First-principles data

YTiO3 (space group Pm-3m, no. 221) was studied in DFT (PBE), where its average volume per atom equals 12 Å³ per atom. Experiment gives YTiO3 (Pnma) a volume of 11.55 Å³/atom (293 K, diffraction).

Within PET-OMat-S (machine-learned potential), ZrCoSi2 (space group Pmn21, no. 31) is found to have an average volume per atom of 14 Å³ per atom.

CuInSe2 (space group Pmn21, no. 31) was studied in DFT (PBE), where its average volume per atom equals 26 Å³ per atom. In experiments on CuInSe2 (I-42d), the volume is 24.26 Å³/atom (diffraction).

zinc blende NbN (space group F-43m, no. 216) was studied in DFT (PBE), where its average volume per atom equals 13 Å³ per atom. In experiments on NbN (Fm-3m), the volume is 10.50 Å³/atom (diffraction).

BiFe2AlO6 (space group R3, no. 146) was studied in MACE-MPA-0 (machine-learned potential), where its average volume per atom equals 11 Å³ per atom.

AlB3N4 (space group Imm2) (at 6 GPa) was studied in r²SCAN+D3(BJ), where its average volume per atom equals 9 Å³ per atom.

Within DFT (PBE), Na2Si2O5 (space group Ccc2) (-0.5% biaxial strain in the (001) plane) is found to have an average volume per atom of 14 Å³ per atom. Measurements on unstrained Na2Si2O5 (P21/c) find a volume of 13.09 Å³/atom (diffraction).

Within CHGNet 0.3.0 (machine-learned potential), Hg2CuTi-type Mn2CoGe (-0.5% uniaxial strain along [001]) is found to have an average volume per atom of 12 Å³ per atom.

Within MACE-MPA-0 (machine-learned potential), K2SrNiN6O12 (space group Fm-3, no. 202) (at 3 GPa) is found to have an average volume per atom of 13 Å³ per atom. Measurements on K2SrNiN6O12 (Fm-3) at ambient pressure find a volume of 13.18 Å³/atom (diffraction).

HfWCN (space group P3m1, no. 156) was studied in DFT (PBEsol), where its average volume per atom equals 11 Å³ per atom.

Hg5Se4Te (space group I-4m2) (+1% uniaxial strain along [100]) was studied in optB88-vdW, where its average volume per atom equals 32 Å³ per atom.

Within DFT (PBEsol), TaTi3Si4 (space group Pmmm, no. 47) (+2% uniaxial strain along [001]) is found to have an average volume per atom of 15 Å³ per atom.

PtMoS4 (space group Imma, no. 74) was studied in DFT (PBEsol), where its average volume per atom equals 20 Å³ per atom.

Within DFT (PBE), Pd (space group Fm-3m) is found to have an average volume per atom of 15 Å³ per atom. When it is measured, the volume is 14.71 Å³/atom (diffraction).

ordered Zr0.25Ti0.75Si (space group Pmm2, no. 25) (at 15 GPa) was studied in DFT (PBE), where its average volume per atom equals 14 Å³ per atom.

Within SevenNet-0 (machine-learned potential), NbZr2SiO8 (space group I-4) is found to have an average volume per atom of 11 Å³ per atom.

Within DFT (PBEsol), MnCoNi6 (space group P4/mmm, no. 123) is found to have an average volume per atom of 11 Å³ per atom.

VO2 (space group I41/amd) was studied in PET-OMat-S (machine-learned potential), where its average volume per atom equals 11 Å³ per atom. When VO2 (P21/c) is measured, the volume is 9.79 Å³/atom (diffraction).

Within DFT (PBE), HfSnS4 (space group Pc, no. 7) is found to have an average volume per atom of 21 Å³ per atom.

Within PET-MAD-S 1.6 (machine-learned potential), MoP (space group P63/mmc, no. 194) (at 10 GPa) is found to have an average volume per atom of 14 Å³ per atom. As measured, MoP (P-6m2) at ambient pressure has a volume of 14.35 Å³/atom (diffraction).

Within MACE-MPA-0 (machine-learned potential), NiFe (space group P2/m, no. 10) is found to have an average volume per atom of 11 Å³ per atom. In the lab, NiFe (P4/mmm) shows a volume of 11.49 Å³/atom (diffraction).

Within PET-OMAD-S+D3(BJ) (machine-learned potential), HgZnSeTe (space group R3m) (+1% uniaxial strain along [11-20]) is found to have an average volume per atom of 27 Å³ per atom.

Ag2TaNbO6 (space group R3) was studied in DFT (PBEsol), where its average volume per atom equals 12 Å³ per atom.

Within PET-OMat-S (machine-learned potential), ordered In0.5Ga1.5O3 (space group Cm, no. 8) (-2% uniaxial strain along [001]) is found to have an average volume per atom of 12 Å³ per atom.

Within PBEsol+D3(BJ)+SOC, NaCl-type HgS (at 2 GPa) is found to have an average volume per atom of 19 Å³ per atom. When HgS (F-43m) at ambient pressure is measured, the volume is 25.05 Å³/atom (diffraction).

LiPSe2 (space group C2/m) was studied in MACE-MPA-0 (machine-learned potential), where its average volume per atom equals 23 Å³ per atom.

Within DFT (PBEsol), Zr2CS MAX phase (+2.4% biaxial strain in the (11-20) plane) is found to have an average volume per atom of 16 Å³ per atom. As measured, unstrained Zr2CS (P63/mmc) has a volume of 15.12 Å³/atom (diffraction).

NaGeI3 (space group R3m, no. 160) was studied in DFT (LDA), where its average volume per atom equals 39 Å³ per atom.

Within PBE+U, Gd7Ni5In6Ge3 (space group P-6, no. 174) is found to have an average volume per atom of 21 Å³ per atom.

Fe (space group I4/mmm, no. 139) was studied in DFT (PBEsol), where its average volume per atom equals 10 Å³ per atom. In experiments on Fe (Im-3m), the volume is 11.77 Å³/atom (300 K, diffraction).

FeGa4 (space group Im-3m, no. 229) was studied in DFT (PBEsol) (remark: doubtful), where its average volume per atom equals 16 Å³ per atom.

Within DFT (PBEsol), Sr6CN2Te (space group P4/mmm, no. 123) (at 4 GPa) is found to have an average volume per atom of 24 Å³ per atom.